DFT results

ZrMo2ReS8 in P3m1 / DFT (LDA) / net magnetic moment μ: 0.0 μB/atom
dolomite-type MgCdC2O6 in R-3, -1.5% biaxial strain in the (0001) plane / DFT-PBE / E_strain: 3.545 meV per atom / mean in-plane stress (negative in compression): -3.325 GPa
SrPtZn in Ima2, (001)-plane biaxial strain: +1.6% / SevenNet-l3i5 (machine-learned potential) / E_strain: 3.124 meV per atom / mean in-plane stress (negative in compression): 1.369 GPa
ZnZr2NiIn in Cmmm, under 5 GPa / DFT-PBE / cell volume per atom: 18 Å^3/atom
monoclinic NaOH, uniaxial [001] strain of -1.6% / DFT-PBE / longest O bond length in the first coordination shell: 0.973 Å
ordered W0.5Mo0.5O3 in P4/mmm, under 10 GPa / DFT-PBEsol / cell volume per atom: 13 Å^3/atom
Nb2Mo4IrPt in Pm, uniaxial [010] strain of -1.6% / DFT (LDA) / cell volume per atom: 15 Å^3/atom
ordered Sn0.2Si0.8 in R-3m / HSE03 (remark: doubtful: the step to a band edge, which was taken from another method's bands, may not hold here) / calculated band-gap energy: 0.5 eV
fluorite-type SiO2 in Fm-3m / MACE-MPA-0+D3(BJ) (machine-learned potential) / cell volume per atom: 8 Å^3/atom [expt.: SiO2 (P3221): volume = 12.55 Å³/atom (diffraction)]
La2NiZnS6 in R-3 / WC / calculated band-gap energy: 0.0 eV
LiBiHfTiO6 in F-43m, under 12 GPa / HSEsol / calculated band-gap energy: 2.6 eV
CoCu in P-6m2, (10-10)-plane biaxial strain: +2.25% / DFT (LDA) / DOS within ~0.2 eV of EF: 1.156 states/eV per atom / average Fermi velocity: 2.826 10⁵ m/s / spin polarization near the Fermi level: -65.09 % / maximum site-projected spin moment: 1.448 μ_B / E_strain: 10.24 meV per atom / mean in-plane stress (negative in compression): 6.893 GPa